Simulation summary

Within r2SCAN+rVV10, titanium nickel arsenide (Ti₂Ni₃As₄) in P3̄m1 (remark: the magnetic order is undecided) is found to have a largest atom-resolved magnetic moment of 0.11 Bohr magnetons, a μ0M of 0.01 T, a magnitude of the spin polarization at the Fermi level of 10 % and an energy change from FM to the most stable non-FM ordering of 0.0 meV per magnetic atom.

barium ruthenium oxide (Ba₄Ru₃O₁₂) in R3̄m (double counting: following, bands: r2scan, kelvin: 600) was studied in r2SCAN+DMFT at 600 K, where its magnetic-ion PDOS normalized to the total DOS at the poorer DMFT gap edge (0 when the gap is absent or determined by a wide band) equals 0.00 %.

Within DFT (r2SCAN), Ta12CrAl5C6 in P-62m is found to have a bulk modulus of 199 GPa.

Ti3Mn2CuO in Imm2 was studied in DFT (r2SCAN), where its bulk modulus equals 132 GPa.

Within DFT (PBEsol), BaY3InSi2 in Pmmn is found to have a density of 5.00 g/cm^3 and a DOS at EF of 0.79 per eV per atom.

GeWO₅ in P1̄ was studied in r2SCAN+rVV10, where its enthalpy of formation equals -2.1 eV per atom.

silver manganese aluminum telluride (AgMn₂AlTe₄) in P4̄m2 was studied in r2SCAN+rVV10, where its magnetic moment per atom equals 0.0 Bohr magnetons per atom.

Within DFT (r2SCAN), Hf6MnBi2 in P-62m is found to have a largest atom-resolved magnetic moment of 2.71 Bohr magnetons, a μ0M of 0.00 T, a magnitude of the spin polarization at the Fermi level of 0.00 % and an energy change from FM to the most stable non-FM ordering of -33 meV per magnetic atom.

A (102) slab of manganese platinum aluminum silicide (Mn₂Pt₂AlSi) in P2₁/m was studied in DFT (r2SCAN), where its surface energy σ equals 1.5 J/m2.

Within DFT (r2SCAN), gadolinium indium oxide (GdInO₂) in P1̄ (remark: the magnetic order is undecided) is found to have a largest atom-resolved magnetic moment of 6.86 Bohr magnetons, a μ0M of 0.00 T, a magnitude of the spin polarization at the Fermi level of 5 % and an energy change from FM to the most stable non-FM ordering of -3 meV per magnetic atom.

Within DFT (r2SCAN), barium gold gallium selenide (BaAuGaSe₃) in P4/n is found to have a theoretical smallest direct gap of 1.42 eV.

Within DFT (r2SCAN), Cr₃Pt₄Ga intermetallic in P4/mmm is found to have an enthalpy of formation of -0.5 eV per atom.

Within hybrid DFT (HSE06), CaTcO3 in Pnma is found to have a theoretical smallest direct gap of 2.64 eV, a density of 5.36 g/cm^3 and a formation energy ΔEcp relative to the most competing phases of -49 meV per atom.

Within r2SCAN+rVV10, K3BiCd2O6 in C2/m is found to have an average volume per atom of 15 A^3/atom.

CrS (chromous sulfide) in C2/c was studied in a test of r2SCAN's magnetic order (no splitting calculated), where its HSE06 mean altermagnetic band splitting equals 0.000 eV.

yttrium zirconium oxide (Y₂Zr₅O₁₃) in P1 was studied in the RPA on formation and cohesion (on r2SCAN's orbitals), where its E_coh (RPA) equals 7.28 eV per atom.

Cs₃Au₃Bi₂ intermetallic in R3̄m was studied in DFT (r2SCAN), where its average volume per atom equals 39 A^3/atom.

magnesium iron oxide (Mg₅Fe₂O₈) in P3̄m1 was studied in hybrid DFT (HSE06), where its average volume per atom equals 11 A^3/atom.

In experiments on NbPSe (Immm), the volume is 17.15 Å³/atom (diffraction). Within DFT (r2SCAN), NbPSe in Immm is found to have an average volume per atom of 18 A^3/atom.

Rb₃SeS₂ in Immm was studied in r2SCAN+rVV10, where its bulk modulus equals 16 GPa.

Within DFT (PBEsol), titanium vanadium nitride (Ti₃VN₅) in Cm is found to have an enthalpy of formation of -1.5 eV per atom.

Within r2SCAN+U, CoGaGeO₅ in P1̄ is found to have an enthalpy of formation of -1.7 eV per atom.

NaSrNbVO₆ in Fdd2 was studied in DFT (r2SCAN), where its largest atom-resolved magnetic moment equals 0.68 Bohr magnetons, its μ0M equals 0.00 T and its energy change from FM to the most stable non-FM ordering equals -4.4 meV per magnetic atom.

Within Slack's formula on r2SCAN's elastic constants, Ac₄Ni₃Pt₂Hf₅Ge₄As₂F₁₀ in R3m is found to have a Slack-model lattice thermal conductivity κL at 300 K of 2.5 W m⁻¹ K⁻¹.

MgGa2TiO6 in P-1 was studied in DFT (r2SCAN), where its enthalpy of formation equals -2.6 eV per atom.

platinum copper phosphide (PtCu₂P₂) in P2₁/c was studied in r2SCAN+rVV10, where its enthalpy of formation equals -0.2 eV per atom.

cobalt thorium chloride (CoThCl₆) in P2₁/c was studied in r2SCAN+U+rVV10, where its theoretical smallest direct gap equals 3.15 eV.

Within DFT (r2SCAN), niobium germanide (NbGe) in P2₁3 is found to have a density of 8.12 g/cm^3, a formation energy ΔEcp relative to the most competing phases of 69 meV per atom, a cohesion energy of 5.54 eV per atom and a DOS at EF of 0.38 per eV per atom.

W6Ge in P4/nmm was studied in DFT (r2SCAN), where its density equals 17.77 g/cm^3, its formation energy ΔEcp relative to the most competing phases equals 36 meV per atom, its cohesion energy equals 7.35 eV per atom and its DOS at EF equals 0.36 per eV per atom.

Within r2SCAN+U, lithium magnesium iron oxide (Li₂MgFeO₄) in C222₁ is found to have a shear modulus of 93 GPa and a Young modulus of 223 GPa.

Within DFT (r2SCAN), YTi4N5 in P21/m is found to have a density of 5.57 g/cm^3, a formation energy ΔEcp relative to the most competing phases of 89 meV per atom, a cohesion energy of 6.54 eV per atom and a DOS at EF of 0.38 per eV per atom.

thallium promethium selenide (TlPm₄Se₃) in I4/mmm was studied in r2SCAN+rVV10, where its average volume per atom equals 27 A^3/atom.